Calculated properties

* Pd2B [Pnnm], at 4 GPa: optPBE-vdW volume 12.8 Å³/atom; vs measured: Pd2B (Pnnm) at ambient pressure: volume 12.47 Å³/atom (diffraction)
* potassium barium platinum oxide (K2BaPtO4) [I-4m2, tetragonal], -1% isotropic strain within the (001) plane: SevenNet-0 (machine-learned potential) volume 18.5 Å³/atom
* Y-Ni-Ga compound Y2Ni2Ga3 [C2/m, monoclinic], [010]–[001] shear strain: +4.5%: r2SCAN density of states within about 0.2 eV of the Fermi level 0.668 states/eV per atom, energy relative to the unstrained cell 8.164 meV/atom, shear stress 3.359 GPa
* C2H4Sb4 [P2_1/c, monoclinic]: vdW-DF-cx volume 18.0 Å³/atom
* hafnium boride (HfB12) [Fm-3m, cubic]: LAK energy of formation -0.19 eV/atom
* Sn2TiGe3Se12 [P1, triclinic]: TPSSh calculated band gap 1.61 eV
* titanium selenide (TiSe2) [Pbcn, orthorhombic]: WC calculated band gap 0.00 eV; vs measured: TiSe2 (1T, normal state (1x1x1), P-3m1): band gap 0.08 eV (300 K, ARPES)
* Fe-Au compound FeAu [Pm-3m, cubic]: PBEsol (remark: not the ground state) net moment 1.44 μB/atom
* barium palladium antimonide (BaPd2Sb2) [I4/mmm, tetragonal], +3.6% strain along [100], no Poisson relaxation: HSE06 calculated band gap 0.00 eV
* TaV2Si6 [C222]: SCAN density of states within about 0.2 eV of the Fermi level 0.449 states/eV per atom
* yttrium tin telluride (Y4SnTe4) [C2/m, monoclinic], (100) in-plane biaxial strain of +1.5%, no out-of-plane cell relaxation: AM05 density of states within about 0.2 eV of the Fermi level 0.105 states/eV per atom
* fcc Li: WC bulk modulus 13 GPa; vs measured: Li (bcc, Im-3m): bulk modulus 11.8 GPa